Simulation summary

Si2C in C2221 | PET-MAD-S 1.6 (machine-learned potential) | ΔHf 0.42 eV per atom
InPb4Te5 in I4/mmm | AM05 (remark: doubtful: it includes the strain energy of another functional's geometry) | ΔHf -0.37 eV per atom
WLaB4 in Cmmm | PET-MAD-S 1.6 (machine-learned potential) | ΔHf -0.52 eV per atom
GaAlLu2B8 in Amm2 | r²SCAN | ΔHf -0.43 eV per atom
ZrSnS4 in P2/m | LDA | ΔHf -1.12 eV per atom
Pb2Sb3AsO12 in P312 | LDA (remark: doubtful: it includes the strain energy of another functional's geometry) | ΔHf -1.73 eV per atom
NbTaV2O8 in C222 | vdW-DF-cx (remark: doubtful: it includes the strain energy of another functional's geometry) | ΔHf -2.81 eV per atom
LaLuB8 in Pmc2_1 | GGA-PBE (remark: doubtful: it includes the strain energy of another functional's geometry) | ΔHf -0.55 eV per atom
ZnMgPI in P3m1 | GGA-PBE (remark: doubtful: it includes the strain energy of another functional's geometry) | ΔHf -0.47 eV per atom
KSnO3 in P4mm | SevenNet-l3i5 (machine-learned potential) | ΔHf -1.24 eV per atom
β-Si3N4 in P63/m | GGA-PBE | ΔHf -1.09 eV per atom; vs measured: formation enthalpy = -828 kJ/mol (powder, 298.15 K, fluorine combustion calorimetry)
MgZnO2 in P3m1 | SevenNet-0 (machine-learned potential) | ΔHf -2.07 eV per atom